LDA gives the NiCaSiGe₂ (100) surface (#107) (8.4 Å film) (remark: doubtful: it includes the strain energy of another functional's geometry) a surface energy per unit area of 1.09 J/m2.
r2SCAN gives I_Se (site 1 of 3) in ordered Cd₀.₈₇₅Zn₀.₁₂₅S₀.₆₂₅Se₀.₃₇₅ (#156) (1 in 9) an energy of substitution of 1.37 eV.
N12 gives Na_Sr in tetragonal TiSrO₃ (1 in 8) (remark: doubtful: the moment doesn't fit the electron count, so bands are partly filled on this k-mesh) a M_tot per cell of 0.574 μ_B and a highest spin moment of any atom of 0.032 μ_B.
PBEsol gives Fe substituting for Zn in Cu2ZnSnS4 (I-42m) (1 in 4) an energy of substitution of 1.00 eV.
LDA gives RhAgCuI₆ (#146) an atomic volume of 28.2 A^3/atom.
HSE06 predicts that MoTaS4 (P-6m2) has a mean density of states in a window of roughly ±0.4 eV centred on EF of 0.268 states/eV per atom.
HISS+SOC gives the Na₂HOBr (010) surface (#11) (5.6 Å film) (remark: doubtful: it includes the strain energy of another functional's geometry) a surface energy per unit area of 0.35 J/m2.
rev-vdW-DF2 gives neutral Cuᵢ in Al₂NP (#115) (32-atom cell, from the pure elements) (remark: doubtful: it includes the strain energy of another functional's geometry) a defect formation energy of 1.59 eV.
optB88-vdW predicts that the (010) surface of MgIn3Sn2 (Cmmm) (14.3 Å film) (remark: doubtful: it includes the strain energy of another functional's geometry) has a surface energy per unit area of 0.41 J/m2.
MS-B86bl gives the InPd₂Y₂ (100) surface (#127) (3.8 Å film) a workfunction of 3.05 eV.
HSE06 predicts that F_O in Lu₂O₂S (#164) (1 in 12) (remark: doubtful: the run may have ended in a false, metastable or unconverged electronic or spin state) has a computed largest energy gap near the Fermi level of 3.923 eV. When undoped Lu2O2S (P-3m1) is measured, the band gap is 4.48 eV (powder, diffuse reflectance).
HSE06 gives the ullmannite-type BiIrSe (001) surface (6.3 Å film) a mean nearest-neighbor separation of 2.497 Å, a slab thickness d between the centres of the outermost atoms of 4.808 Å and a minimum distance between any two atoms of 2.405 Å.
HSE06 gives Mo₆TaTi₂ (#12) a mean density of states in a window of roughly ±0.2 eV centred on EF of 0.692 states/eV per atom.
r2SCAN gives Ge_As in CoAsO₄ (#30) (1 in 4) a lattice parameter a of 4.736 Å, a b lattice parameter of 4.236 Å, a lattice constant c of 5.251 Å, a mean distance between the dopant and its 6 nearest neighbours of 1.884 Å and a relative change in mean atomic volume of -0.049 %.
PBEsol predicts that the VTiAs (100) surface (#129) (8.9 Å film) has a workfunction of 4.05 eV.
HISS predicts that CuBa₂O₂F (#166) has a computed largest energy gap near the Fermi level of 4.501 eV and a computed HOMO-LUMO gap of 4.501 eV.
r²SCAN+SOC gives the Cu₃Ag₄ (100) surface (#107) (5.6 Å film) a computed energy band gap of 0.00 eV.
MACE-MPA-0 (machine-learned potential) predicts that neutral V_Au in AlAu₂Mn (#123) (32-atom cell, from the pure elements) (remark: not the ground state) has a defect formation energy of 0.81 eV.
r2SCAN predicts that Al substituting for Zn in Y2Rh2Zn (Immm) (25% Al) has a lattice parameter a of 4.103 Å, a b lattice parameter of 5.856 Å, a lattice constant c of 8.270 Å, a mean distance between the dopant and its 4 nearest neighbours of 2.514 Å and a relative change in mean atomic volume of 0.436 %.
r2SCAN gives SrO3 (Aea2) a bulk modulus B0 of 66 GPa.
mBEEF gives the (010) surface of CoPTe (P21/c) (14.4 Å film) a conduction band minimum below the vacuum level of 4.86 eV.
r2SCAN predicts that alpha-CaF₂ has an atomic volume of 13.5 A^3/atom. Experiment gives it a volume of 13.59 Å³/atom (298 K, diffraction).
LDA predicts that neutral V_Cd (site 2 of 2) in ordered CdSn₀.₅Ge₀.₅As₂ (#82) (32-atom cell, from the pure elements) (remark: doubtful) has a defect formation energy of 1.98 eV.
r2SCAN gives the RuPdSrGe₂ (100) surface (#119) (6.3 Å film) a surface energy per unit area of 1.36 J/m2.
HSE06 predicts that the LaCa₄ (112̄0) surface (#166) (3.8 Å film) has a workfunction of 2.86 eV.
r²SCAN+SOC predicts that the Zr₈Sc (101̄0) surface (#191) (14.9 Å film) has a mean density of states in a window of roughly ±0.2 eV centred on EF of 1.116 states/eV per atom.
HSE06 predicts that Ge_Ga (site 2 of 2) in Al₂Ga₃B₃P₈ (#16) (1 in 6) has a computed largest energy gap near the Fermi level of 1.300 eV and a computed HOMO-LUMO gap of 0.000 eV.
PBEsol gives the AuRa₂O₃ (001) surface (#71) (20.1 Å film) a mean density of states in a window of roughly ±0.2 eV centred on EF of 0.070 states/eV per atom.
HISS gives the MgC₂ (110) surface (#136) (8.3 Å film) a computed energy band gap of 4.62 eV.
PET-MAD-S 1.6 (machine-learned potential) gives Cd₂SePo (#122) a bulk modulus B0 of 41 GPa.
r2SCAN predicts that the (110) surface of Ge2Si3 (C2/c) (14.0 Å film, hydrogen-capped) has a valence band maximum below the vacuum level of 4.74 eV.
HSE06 gives the Hg₂MgTe₃ (100) surface (#36) (6.9 Å film) a mean nearest-neighbor separation of 2.768 Å, a slab thickness d between the centres of the outermost atoms of 4.873 Å and a minimum distance between any two atoms of 2.740 Å.